- V5Ge3 (space group I4/mcm): RPBE volume 14.2 Å³/atom; vs measured: V5Ge3 (P63/mcm): volume = 14.23 Å³/atom (diffraction)
- NaVSi2O6 (space group C2/c): revTPSS volume 10.8 Å³/atom; vs measured: volume = 10.67 Å³/atom (296 K, diffraction)
- chalcopyrite ZnGeP2 (space group I-42d): DFT-LDA volume 19.2 Å³/atom; vs measured: volume = 20.05 Å³/atom (diffraction)
- Cs2W3O9(TeO3) (space group #173): revPBE+D3 volume 16.6 Å³/atom; vs measured: volume = 16.03 Å³/atom (296 K, diffraction)
- pyrite-type MnTe2: RPBE volume 28.2 Å³/atom; vs measured: volume = 27.89 Å³/atom (diffraction)
- CeOs4P12 (space group Im-3): r²SCAN, at 300 K with vibrations volume 15.7 Å³/atom
- B20 PtAl: r²SCAN-L volume 14.7 Å³/atom
- γ-CsPbI3 (space group Pnma): B3LYP volume 52.7 Å³/atom; vs measured: volume = 44.39 Å³/atom (293 K, diffraction)
- cubic HgF2: PBE+D3 volume 14.7 Å³/atom; vs measured: volume = 14.17 Å³/atom (diffraction)
- BaLa2In2Se7 (space group #55): revTPSS volume 27.6 Å³/atom
- CsCl-type LaAg: PBE+D3 volume 26.7 Å³/atom; vs measured: volume = 26.58 Å³/atom (diffraction)
- NH4Cl (space group P-43m): r²SCAN0 volume 9.4 Å³/atom